Computed values

BaFBr in P-6m2 by HSE06 -> calculated band gap 5.58 eV [measured: BaFBr (P4/nmm): optical gap 7.6 eV (excitation spectrum threshold)]
ordered VSe1.25S0.75 in Cm by HSE06+D3(BJ) (remark: doubtful: the cell isn't fully relaxed) -> magnetic moment 0.36 μB/atom
ordered CaSi0.5Ge1.5O5 in P-1 by r²SCAN+rVV10 -> electron effective mass 0.37 m_e
GaB3As4 in R3m, at 10 gigapascals by HSE12 (remark: doubtful) -> calculated smallest direct gap 1.697 eV
ordered HgS0.25Se0.5Te0.25 in R3m by Stillinger-Weber (force field) (remark: without LO-TO splitting) -> highest zone-center phonon 330 cm-1
Mg3VO4 in P2/c by WC (remark: doubtful: it includes the strain energy of another functional's geometry) -> formation energy -2.50 eV/atom
MgGeN2 (magnesium germanium nitride) in I-42d by PBEsol -> bulk modulus 155 GPa
Hf2Si (dihafnium silicide) in I4/mcm, under uniaxial strain of +1% in the [110] direction by AM05 -> density of states within about 0.2 eV of the Fermi level 0.402 states/eV per atom, energy relative to the unstrained cell 1.331 meV/atom, uniaxial stress, positive in tension 2.365 GPa
Rb4NaH5 in R-3m by BLYP -> calculated band gap 3.05 eV
Ba2PoTe in P4/mmm by LDA+SOC -> calculated band gap 0.62 eV
NOF (nitrosyl fluoride) in P212121, at 1.5 gigapascals by rVV10 (remark: doubtful: the cells may differ in a second way, such as a distortion that only some of them made, so their differences needn't come from the stated change; without LO-TO splitting) -> highest zone-center phonon 2046 cm-1
PdNbTiHf in P4mm by r2SCAN -> resistivity at 300 K 25.7 μΩ cm
Sn2Ge4SeTe5 in P3m1 by PET-MAD-S 1.6 (machine-learned potential) -> lowest optical phonon at the zone centre (negative if imaginary) 28.19 cm⁻¹
Ta4Ni5Ir3 in C2/m by r²SCAN+rVV10 -> volume 13.7 Å³/atom
ordered Ta0.5Nb0.5As0.5P0.5 in Imm2 by optPBE-vdW -> density of states within about 0.4 eV of the Fermi level 0.238 states/eV per atom
BeCdSeTe in Pmm2, +1.5% biaxial strain in the (100) plane by r²SCAN+D3(BJ) -> volume 25.5 Å³/atom
GeSi5N8 in F-43m by GFN1-xTB (tight binding) -> volume 9.2 Å³/atom
InCo2Ge2 in C2/m by HISS -> calculated band gap 0.00 eV
CdMg2S2Se in Cmc21 by PBEsol -> static dielectric constant 7.8
Al3CuNiRu in Amm2 by HSEsol -> calculated band gap 0.00 eV
CdRbKFCl3 in Imm2 by HSE06 -> electron effective mass 0.46 m_e
In3CsBr4 in Cmmm by r²SCAN+SOC -> formation energy -1.11 eV/atom
YAsS2 in Cm by PBEsol -> density 3.627 g/cm³, mean distance to the nearest neighbour 2.477 Å, lattice constant a 15.73 Å, lattice constant b 3.888 Å, lattice constant c 6.915 Å, β of the conventional cell 99.29 °
Zr2NbC in Cmcm by HSEsol -> lowest optical phonon at the zone centre (negative if imaginary) 82.98 cm⁻¹
MgCdZn3S5 in R3m by r2SCAN -> lowest optical phonon at the zone centre (negative if imaginary) 34.80 cm⁻¹, lattice thermal conductivity across the c axis at 300 K 11.68 W/(m K), mean lattice thermal conductivity at 300 K with a single isotope of each element 9.919 W/(m K)
SrLaInSn in F-43m by PBEsol -> elastic constant C44 36.46 GPa, Drude plasma energy (mean over directions) 4.282 eV, resistivity times mean free path, ρλ (mean over directions) 15.76 10⁻¹⁶ Ω m², Poisson's ratio (Hill average) 0.312
GeS2 (germanium(IV) sulfide) in Pnnm by r2SCAN -> density 3.407 g/cm³, mean distance to the nearest neighbour 2.292 Å, lattice constant a 5.103 Å, lattice constant b 6.580 Å, lattice constant c 3.969 Å, mean distance from the Ge site to its 6 nearest neighbours 2.737 Å [measured: GeS2 (orthorhombic, Fdd2): density 3.01 g/cm³]
Sc3CoAl3Si2 in P-62m by optB88-vdW -> formation energy -0.75 eV/atom
Ag2ZnSiS4 in I-42m by PBEsol -> elastic constant C13 64.94 GPa, elastic constant C33 106.8 GPa, elastic constant C44 28.70 GPa, Poisson's ratio (Hill average) 0.360, longitudinal speed of sound in a polycrystal 4.796 km/s, transverse speed of sound in a polycrystal 2.244 km/s
Y3AsTe2 in P-3m1, +1.5% biaxial strain in the (0001) plane by HSE06 -> lowest optical phonon at the zone centre (negative if imaginary) 82.21 cm⁻¹
VRh in Pm-3m by BLYP -> density of states within about 0.2 eV of the Fermi level 1.579 states/eV per atom, mean Fermi velocity 2.727 10⁵ m/s, spin polarisation near the Fermi level 67.90 %, largest spin moment on one atom 1.505 μB
SiC (silicon carbide) in P3m1, +3% biaxial strain in (11-20), no Poisson relaxation by PET-OMAD-S (machine-learned potential) (remark: without LO-TO splitting) -> highest zone-center phonon 843 cm-1 [measured: unstrained SiC (3-layer polytype, F-43m): highest zone-centre phonon 795 cm⁻¹ (Raman)]